DFT results

hexagonal lithium peroxide, (101̄0) biaxial strain, ε = -3% / HSE06 / theoretical band gap 4.8 eV [observed: unstrained LiO (P63/mmc): optical gap 3.0 eV (powder, 295 K, UV/Vis diffuse reflectance)]